First-principles data

At the PET-OMAD-S (machine-learned potential) level, B2 RhMg shows a volume of 15 Å³/atom. As measured, it has a volume of 14.88 Å³/atom (diffraction).

According to SevenNet-0 (machine-learned potential), monoclinic intermetallic Ni2AgAu [P2/m] has a volume of 15 Å³/atom.

At the HSE06 hybrid DFT level, hcp Ag shows a volume of 18 Å³/atom. In the lab, it shows a volume of 17.81 Å³/atom (diffraction).

According to PET-OMat-S (machine-learned potential), half-Heusler ZrNiGe has a volume of 17 Å³/atom.

At the DFT (PBEsol) level, tetragonal intermetallic FeCd2Ag [P4/mmm] ((001) in-plane biaxial strain of +1%) shows a volume of 17 Å³/atom.

At the SevenNet-l3i5 (machine-learned potential) level, Cu2ZnGeTe4 [I-4] (-2% uniaxial strain along [100]) shows a volume of 28 Å³/atom.

At the GFN1-xTB (tight binding) level, tetragonal Al6PAs5 [P-4m2] shows a volume of 22 Å³/atom.

According to r²SCAN+SOC, Zr4PdAu [P4/mmm] has a volume of 21 Å³/atom.

According to vdW-DF3-opt2, monoclinic ZrNbSe2Te2 [P2/m] has a volume of 25 Å³/atom.

At the HSE06 hybrid DFT level, orthorhombic P4Se3O4 [Amm2] (remark: doubtful: it relaxed to a cell whose proportions differ from the given one's by over 8%) shows a volume of 23 Å³/atom.

At the PET-MAD-S 1.6 (machine-learned potential) level, tetragonal GaAl2P2As [I-4m2] (under uniaxial strain of +1.5% in the [110] direction) shows a volume of 21 Å³/atom.

At the CAM-B3LYP level, orthorhombic Cu2CdGeS2Se2 [Fmm2] shows a volume of 22 Å³/atom.

According to rVV10, rhombohedral Zn2SiGeSe6 [R3] has a volume of 23 Å³/atom.

According to HSE06 hybrid DFT, IrAg2CuAl4 [P3m1] (-1.6% uniaxial strain along [11-20]) has a volume of 16 Å³/atom.

According to HSE06 hybrid DFT, rhombohedral Cd2Zn3S2Se3 [R3m] ((11-20) in-plane biaxial strain of +1%) has a volume of 24 Å³/atom.

At the HSE06+D3(BJ) level, LuSbI6 [C2] (+2% biaxial strain in the (001) plane) shows a volume of 40 Å³/atom.

At the PET-OMat-S (machine-learned potential) level, tetragonal CaNi4SiP2 [P4/mmm] shows a volume of 14 Å³/atom.

According to r²SCAN+SOC, rhombohedral In2GeS [R-3m] has a volume of 22 Å³/atom.

According to r2SCAN meta-GGA, monoclinic Ta5NbC3 (tantalum niobium carbide) [Cm] has a volume of 14 Å³/atom.

According to DFT (PBEsol), trigonal Mg2SiO4 [P-3m1] (under uniaxial strain of +1.2% in the [11-20] direction) has a volume of 11 Å³/atom. As measured, unstrained Mg2SiO4 (Pnma) has a volume of 10.37 Å³/atom (295 K, diffraction).

According to optB88-vdW, tetragonal intermetallic YIr2Sn [I4/mmm] has a volume of 19 Å³/atom.

At the vdW-DF-C09 level, orthorhombic Ru [Cmcm] shows a volume of 13 Å³/atom. Experiment gives Ru (P63/mmc) a volume of 13.55 Å³/atom (diffraction).

At the DFT (PBEsol) level, orthorhombic Ta2WVC4 (tantalum tungsten vanadium carbide) [Pmm2] shows a volume of 11 Å³/atom.

At the DFT (PBEsol) level, orthorhombic Ba2SrO3 (barium strontium oxide) [Cmcm] shows a volume of 19 Å³/atom.